First-principles data

WZ indium arsenide, under biaxial strain of -3% in the (0001) plane, other dimensions fixed by PBEsol (remark: without LO-TO splitting) → highest optical phonon frequency at Γ 228 cm-1 [experiment: InAs (P63mc): highest zone-centre phonon 217.2 cm⁻¹ (nanostructure, 78 K, Raman scattering)]
AlB2-type yttrium diboride by PBE (remark: without LO-TO splitting) → highest optical phonon frequency at Γ 603 cm-1
GaAl₃Sb₄ (Amm2, No. 38) by PET-MAD-S 1.6 (machine-learned potential) (remark: without LO-TO splitting) → highest optical phonon frequency at Γ 330 cm-1
Li₂TaAsO₆ (R3, No. 146) by MACE-MPA-0 (machine-learned potential) (remark: without LO-TO splitting) → highest optical phonon frequency at Γ 825 cm-1
CsCl-type LiHg (Pm-3m), -1.5% uniaxial strain along [110] by PBEsol (remark: without LO-TO splitting) → highest optical phonon frequency at Γ 285 cm-1
ZrTaW₂N₄ (R-3m, No. 166) by PET-OMAD-S (machine-learned potential) (remark: without LO-TO splitting) → highest optical phonon frequency at Γ 590 cm-1
MoTaN₂ (P4/mmm, No. 123) by PBE (remark: without LO-TO splitting) → highest optical phonon frequency at Γ 481 cm-1
Li2SbNbO6 (R-3) by PBE (remark: without LO-TO splitting) → highest optical phonon frequency at Γ 778 cm-1
Ba₂TiSnO₆ (Fm-3m, No. 225) by PBE (remark: without LO-TO splitting) → highest optical phonon frequency at Γ 708 cm-1
MgBeS₄ (P2₁/c, No. 14) by PET-OMAD-S (machine-learned potential) (remark: without LO-TO splitting) → highest optical phonon frequency at Γ 476 cm-1
HfSnO₄ (Cmmm, No. 65), uniaxially strained by +2.4% along [001] by PET-MAD-S 1.6+D3(BJ) (machine-learned potential) (remark: without LO-TO splitting) → highest optical phonon frequency at Γ 782 cm-1
rutile titanium dioxide, uniaxially strained by -2% along [100] by PBEsol (remark: without LO-TO splitting) → highest optical phonon frequency at Γ 800 cm-1 [experiment: unstrained TiO2 (rutile, P42/mnm): highest zone-centre phonon 826 cm⁻¹ (single crystal, B2g mode)]